Computed values

At the rVV10 level, RuTeF in P3m1 shows a magnetic moment of 0.33 μB/atom.
According to LDA+U+SOC, orthorhombic ordered EuS0.25Se0.5Te0.25 in Cmmm, No. 65 has a magnetic moment of 3.48 μB/atom.
According to r²SCAN+rVV10, NiAu in P4/nmm (at 6 GPa) has a magnetic moment of 0.30 μB/atom.
At the r²SCAN0 level, rhombohedral ErI6K2Rb in R3, No. 146 shows a magnetic moment of 0.30 μB/atom.
At the DFT-r2SCAN level, cubic Mn7Pd in Fm-3m, No. 225 (remark: doubtful) shows a magnetic moment of 2.39 μB/atom.
According to DFT (LDA), 1T-vanadium diselenide (+2% uniaxial deformation along [0001], cell otherwise fixed) has a magnetic moment of 0.00 μB/atom.
According to WC, Hf2MnRu in Fm-3m has a magnetic moment of 0.09 μB/atom.
According to HSEsol, L10 MnPd in P4/mmm has a magnetic moment of 0.00 μB/atom.
At the DFT-r2SCAN level, monoclinic AuCoNa2O4 in Cm, No. 8 (biaxially strained by +1.5% in the (100) plane) shows a magnetic moment of 0.00 μB/atom.
At the DFT-PBEsol level, Fe3PtCo2 in Cmmm shows a magnetic moment of 1.87 μB/atom.
At the DFT-PBEsol level, orthorhombic Al2Mg5Ti in C222, No. 21 shows a magnetic moment of 0.12 μB/atom.
According to HISS, tetragonal GaGeMn in P4/nmm, No. 129 has a magnetic moment of 1.35 μB/atom. In the lab, it shows a saturation moment per atom of 0.5533 μB (4.2 K, saturation magnetization).